Computed values

* NaS2Sc (R-3m): r²SCAN √⟨u²⟩ per Cartesian component for Na at 298 K 0.121 Å, √⟨u²⟩ per Cartesian component for Sc at 298 K 0.085 Å, √⟨u²⟩ per Cartesian component for S at 298 K 0.085 Å
* diindium tritelluride (In2Te3) (Imm2): r²SCAN and r²SCAN+rVV10 εs 13; vs experiment: In2Te3 (F-43m): static permittivity = 16 (298 K)
* caesium dichloroiodide (CsICl2) (R-3m), n-type carriers: r²SCAN with spin–orbit coupling Seebeck coefficient S at T = 900 K and doping concentration 1e+18 cm⁻³ -803 μV K⁻¹, Seebeck coefficient S at T = 900 K and doping concentration 1e+19 cm⁻³ -605 μV K⁻¹, Seebeck coefficient S at T = 900 K and doping concentration 1e+20 cm⁻³ -406 μV K⁻¹, Seebeck coefficient S at T = 900 K and doping concentration 1e+21 cm⁻³ -208 μV K⁻¹
* hP12-tungsten diboride (P63/mmc), n-type carriers: r²SCAN with spin–orbit coupling (remark: The undoped crystal's own electrons and holes change the coefficient by 10 μV/K or more up to 10²¹ per cm³ at 300 K, up to 10²¹ at 600 K and up to 10²¹ at 900 K, and the second set's often at heavier doping and lower temperature too. Those values hang on the overlap, and on giving electrons and holes the same relaxation time. r2SCAN can close a real gap) Seebeck coefficient S at T = 900 K and doping concentration 1e+18 cm⁻³ -7 μV K⁻¹, Seebeck coefficient S at T = 900 K and doping concentration 1e+19 cm⁻³ -7 μV K⁻¹, Seebeck coefficient S at T = 900 K and doping concentration 1e+20 cm⁻³ -7 μV K⁻¹, Seebeck coefficient S at T = 900 K and doping concentration 1e+21 cm⁻³ -7 μV K⁻¹
* Cu2O3Si (Cmc21): r²SCAN with spin–orbit coupling intrinsic carrier density at 900 K 9.6e+15 per cm³
* Cs(NH3)NH2 (Pnma): r²SCAN √⟨u²⟩ per Cartesian component for Cs at 298 K 0.189 Å, √⟨u²⟩ per Cartesian component for N at 298 K 0.193 Å, √⟨u²⟩ per Cartesian component for H at 298 K 0.250 Å
* CaP2SrZn (Cmc21): r²SCAN main Raman peak position 68 cm^-1, percentage of the total Raman spectral area in the strongest line 31, scattering efficiency of the strongest Raman line 1900 ×10⁻⁹ per cm per sr, Raman scattering efficiency dS/dΩ summed over all modes 6200 ×10⁻⁹ per cm per sr, ⟨ε∞⟩ 8.16
* MoNbO6Sn (P42nm), 300 K: r²SCAN+U κL ∥ a (within one 100 nm grain) 11 W/mK, intragrain lattice thermal conductivity along b for a grain size of 100 nm 11 W/mK, lattice thermal conductivity along the c axis within a single 100 nm grain 11 W/mK
* InNaSe2 (R-3m), holes: r²SCAN with spin–orbit coupling Seebeck coefficient S at T = 600 K and doping concentration 1e+18 cm⁻³ 754 μV K⁻¹, Seebeck coefficient S at T = 600 K and doping concentration 1e+19 cm⁻³ 556 μV K⁻¹, Seebeck coefficient S at T = 600 K and doping concentration 1e+20 cm⁻³ 359 μV K⁻¹, Seebeck coefficient S at T = 600 K and doping concentration 1e+21 cm⁻³ 169 μV K⁻¹
* HoAu2In (Fm-3m): r²SCAN electrical resistivity at 300 K 19 μΩ cm
* Al2Se6Zn3 (R3): r²SCAN spontaneous polarisation 57.4 μC/cm2, switching energy barrier ΔE (upper limit) 133 meV per atom, polar well depth ΔE per atom (upper bound) 133 meV per atom, upper bound on the ideal switching field 41.4 MV/cm, energy of the nonpolar reference structure relative to the polar phase 133 meV per atom
* Na3O5Re (P3121): r²SCAN highest thickness-shear piezoelectric coupling K² 6.4 %, maximum e31,f 0.53 C/m², (e31,f²/ε)_max 3.4 GPa
* BiCuSr (P63/mmc), n-type carriers: r²SCAN with spin–orbit coupling (remark: The undoped crystal's own electrons and holes change the coefficient by 10 μV/K or more up to 10²⁰ per cm³ at 300 K, up to 10²¹ at 600 K and up to 10²¹ at 900 K, and the second set's often at heavier doping and lower temperature too. Those values hang on the overlap, and on giving electrons and holes the same relaxation time. r2SCAN can close a real gap) maximum power factor divided by relaxation time at 300 K 25 ×10¹⁰ W/(m K² s), maximum power factor divided by relaxation time at 600 K 71 ×10¹⁰ W/(m K² s), maximum power factor divided by relaxation time at 900 K 100 ×10¹⁰ W/(m K² s)
* Ba2MgS3 (Pnma): r²SCAN+rVV10 formation energy from the elements -2.2 eV/atom
* BrH2O6RbSe2Zn (P2/c): r²SCAN wavenumber of the highest-lying longitudinal polar phonon 3188 cm^-1
* Cl2CuH4O4Pb2 (P4mm): r²SCAN+rVV10 √⟨u²⟩ per Cartesian component for Pb at 298 K 0.113 Å, √⟨u²⟩ per Cartesian component for Cu at 298 K 0.106 Å, √⟨u²⟩ per Cartesian component for O at 298 K 0.117 Å, √⟨u²⟩ per Cartesian component for H at 298 K 0.178 Å, √⟨u²⟩ per Cartesian component for Cl at 298 K 0.138 Å
* rhombohedral BaTiO3 (R3m): r²SCAN rate of change of the top mode's frequency with pressure -4.1 cm-1/GPa, γi of the highest-frequency mode -0.86, smallest Gruneisen parameter of phonon modes at 50 cm-1 and above -5.64, elastic bulk modulus 114 GPa; vs experiment: bulk modulus = 124 GPa (rhombohedral perovskite, 175 K, high-pressure neutron powder diffraction)
* LiBH4 (Pnma), electrons: r²SCAN with spin–orbit coupling Seebeck coefficient S at T = 300 K and doping concentration 1e+18 cm⁻³ -664 μV K⁻¹, Seebeck coefficient S at T = 300 K and doping concentration 1e+19 cm⁻³ -467 μV K⁻¹, Seebeck coefficient S at T = 300 K and doping concentration 1e+20 cm⁻³ -283 μV K⁻¹, Seebeck coefficient S at T = 300 K and doping concentration 1e+21 cm⁻³ -130 μV K⁻¹
* Bi2MgS4 (C2/m), 300 K: r²SCAN κL ∥ a (within one 100 nm grain) 1.3 W/mK, intragrain lattice thermal conductivity along b for a grain size of 100 nm 3.0 W/mK, lattice thermal conductivity along the c axis within a single 100 nm grain 0.63 W/mK
* Ca4OPSb (I4mm): r²SCAN main Raman peak position 147 cm^-1, percentage of the total Raman spectral area in the strongest line 45, scattering efficiency of the strongest Raman line 200 ×10⁻⁹ per cm per sr, Raman scattering efficiency dS/dΩ summed over all modes 450 ×10⁻⁹ per cm per sr, ⟨ε∞⟩ 7.01
* BiO2Rb (C2/c): r²SCAN average phonon frequency of the Rb atoms 86 cm^-1, average phonon frequency of the Bi atoms 106 cm^-1, average phonon frequency of the O atoms 346 cm^-1
* Cl3FeFr (C2/c): r²SCAN+U+rVV10 absolute local spin moment on Fe including SOC 3.60 Bohr magnetons
* Ir2RhSc4 (R-3m): r²SCAN maximum phonon energy 38 meV
* O5Si2Sr (Cmce): r²SCAN high-frequency relative permittivity 3.19, lattice contribution to the static dielectric constant 9.22, n 1.79, optical anisotropy Δn 0.042, below-gap reflectance 0.080, electronic polarizability 8.27 Å³ per formula unit